First-principles data

With LAK, we obtain for the (110) surface of LiAlSe2 in I-42d (4.1 Å film) an E_vac − E_CBM of 2.8 eV.
Calculations on cubic ordered NpAs0.25P0.75 in Im-3m with OFR2 (remark: doubtful: it includes the strain energy of another functional's geometry) yield a mixing energy relative to NpAs and NpP in the Pm-3m structure of 10.62 meV per atom.
With r2SCAN, we obtain for orthorhombic PbGe2Si5 in Fmm2 an effective mass of electrons of 0.24 m_e.
Calculations on triclinic ordered YTa0.5Nb0.5O4 in P1 with HSE06 yield a calculated widest band gap in the vicinity of the Fermi level of 5.080 eV and a calculated HOMO-LUMO energy gap ΔE_HL of 5.080 eV.
With N12, we obtain for IrBiO4 in P21/c a calculated energy band gap of 0.0 eV.
With r2SCAN+D3(BJ)-ATM, we obtain for rhombohedral V3PO7 in R3m (remark: doubtful) an orientationally averaged effective hole mass (harmonic average) of 4.034 m_e.
With HSE06, we obtain for Mg_Cr in tetragonal NiCr2Te4 in I4_1/amd (substitution level 1/8) (remark: doubtful) a net spin magnetisation per cell of 15.92 μB and a largest on-site spin moment of 3.240 μB.
With PET-OMat-S (machine-learned potential), we obtain for V_B[0] in tetragonal Al3BN2P2 in P-4m2 (64-atom simulation cell, with respect to the elemental phases) a formation energy of 2.0 eV.
Calculations on As_Te (site 2 of 6) in a sheet of Bi5SbS3Te6 (substitution level 1/12) with PBEsol yield a unit-cell edge length a of 4.183 Å, a b of 11.12 Å, an out-of-plane distance between the outermost atoms of 7.583 Å, an average nearest-neighbor distance at the 6-coordinate dopant site of 3.006 Å and a relative change in area per atom of -0.792 %.
Calculations on a (010)-oriented surface of monoclinic ZrVS4 in Pc (12.0 Å thin film) with HSE03 (remark: doubtful: it includes the strain energy of another functional's geometry) yield a specific surface energy of 0.8 J m-2.
Calculations on a (100)-oriented surface of monoclinic ordered AgBS0.5Se1.5 in C2 (4.5 Å thin film) with r2SCAN yield a specific surface energy of 0.6 J m-2.
With PBEsol, we obtain for V2W in Fd-3m a Poisson's ratio ν_H in the Hill approximation of 0.324.
Calculations on monoclinic GeSeTe in C2/m with PBEsol+D3(BJ) (remark: doubtful: it includes the strain energy of another functional's geometry) yield a formation energy per atom of 0.0 eV per atom.
Calculations on cubic Co5Se8 in F-43m with r2SCAN yield a formation energy per atom of -0.3 eV per atom.
Calculations on a (110)-oriented surface of tetragonal ordered Hf0.8Ti0.2N in I4/m (5.0 Å thin film) with PBEsol yield a density of states within about 0.2 eV of the Fermi energy of 0.458 states/eV per atom.
Calculations on θ-MnN with vdW-DF2 yield a density of states within about 0.4 eV of the Fermi energy of 0.419 states/eV per atom and a largest on-site spin moment of 3.130 μB. Experiment gives MnN (theta-MnN, tetragonally distorted NaCl type, I4/mmm) an ordered moment of 3.3 μB (for Mn, 300 K, neutron powder diffraction).
Calculations on the (0001) surface of Rh3Pt in P63/mmc (8.8 Å film) with r2SCAN yield a specific surface energy of 2.0 J m-2.
Calculations on tetragonal FeRh5Ga4 in P4/mmm with r2SCAN yield a formation energy per atom of -0.6 eV per atom.
Calculations on a slab model of the (110) surface of MoRu3Si2 (film thickness ~8 Å, plane indexed on the ordered lattice, Ni replacing the outermost Ru atoms) with r2SCAN yield an electron work function of 4.6 eV.
With PBEsol, we obtain for tetragonal Rb2ZrCl4Br2 in I4/m (remark: doubtful) an orientationally averaged effective hole mass (harmonic average) of 1.909 m_e.
With SevenNet-0 (machine-learned potential), we obtain for rhombohedral LaRh2CoGa4 in R-3m a B_0 of 109 GPa.
Calculations on the (100) surface of TiSiSb in P4/nmm (9.0 Å film) with HSE06 (remark: doubtful: it includes the strain energy of another functional's geometry) yield a specific surface energy of 1.5 J m-2.
With HSE06, we obtain for Sb_Nb (site 2 of 2) in hexagonal Nb3MnSe6 in P6_322 (substitution level 1/12) a density of states within about 0.4 eV of the Fermi energy of 0.295 states/eV per atom, a net spin magnetisation per cell of 17.61 μB and a largest on-site spin moment of 4.369 μB.
With MS-B86bl, we obtain for Zn_Fe in cubic HfTaFe4 in F-43m (substitution level 1/16) a density of states within about 0.4 eV of the Fermi energy of 0.758 states/eV per atom, a spin polarization near the Fermi level of -17.22 % and a largest on-site spin moment of 1.973 μB.